Measurements on ZnO (P63mc) find a volume of 11.80 Å³/atom (diffraction). LDA gives rock-salt ZnO (Fm-3m, no. 225) an average volume per atom of 9 Å^3/atom.
PBEsol predicts that CsLuSeTe (R3m, no. 160) has an E$_f$ of -1.5 eV per atom.
HSE06 predicts that Ni$_2$AuGa intermetallic (P4/mmm, no. 123) ((001) in-plane biaxial strain of +2.4%, no out-of-plane cell relaxation) has a DOS within ~0.2 eV of E$_F$ of 0.177 states/eV per atom, a mean Fermi velocity ⟨v$_F$⟩ of 4.756 10⁵ m/s, a ΔE vs. the undeformed cell of 16.40 meV/atom and a mean biaxial stress (tension positive) of 7.855 GPa.
In experiments on NaNbO3 (orthorhombic, Pbcm), the density is 4.55 g/cm³. HSE06 predicts that NaNbO$_3$ (sodium niobium oxide) (P4mm, no. 99) has a mass per unit volume of 4.398 g/cm³, a mean nearest-neighbor separation of 2.017 Å, an a-axis lattice constant of 3.900 Å, a cell parameter along the c axis of 4.068 Å and an average of the 12 shortest interatomic distances from the Na site of 2.818 Å.